Computed values

| compound | space group | system | theory | remark | net magnetic moment μ [μ_B/atom] | expt. |
|---|---|---|---|---|---|---|
| CdI2-type VTe₂ | - | +0.5% uniaxial strain along [0001] | rev-vdW-DF2+SOC | - | 0.25 | - |
| FeCo₂Sn | No. 123 | -0.8% biaxial strain in the (001) plane | optPBE-vdW | - | 1.32 | FeCo2Sn (Fm-3m): saturation moment per atom 1.295 μB (film, 5 K, magnetometry) |
| CaFe₃O₄ | No. 221 | spins 120° order | DFT-HSE06 | - | 0.00 | - |
| HfTiVSe₆ | No. 8 | +3% uniaxial strain along [010] | rev-vdW-DF2 | - | 0.13 | - |
| V₂Sn₃Se₁₀ | No. 164 | at 2 GPa | HSE06+D3(BJ) | - | 0.13 | - |
| TiVPt₂Se₈ | No. 10 | on the lattice of ZrVPt2Se8 | r2SCAN+rVV10 | - | 0.10 | - |
| full-Heusler MnCo₂Si | - | -1.6% biaxial strain in the (001) plane | DFT-PBEsol | - | 1.25 | unstrained MnCo2Si (L2_1 Heusler, Fm-3m): saturation moment per atom 1.25 μB |
| CoRuAgCu | Pmm2 | - | DFT-r2SCAN | - | 0.78 | - |
| Mo2PdNiSi2 | F-43m | - | DFT-r2SCAN | - | 0.42 | - |
| Co₂Se | No. 63 | on the lattice of Co2Te | SCAN+rVV10 | - | 1.08 | - |
| La₂YMn₄Sn₄ | No. 71 | - | HISS | not the ground state | 1.61 | - |
| TiMnPtTl | F-43m | - | TASK | doubtful | 0.71 | - |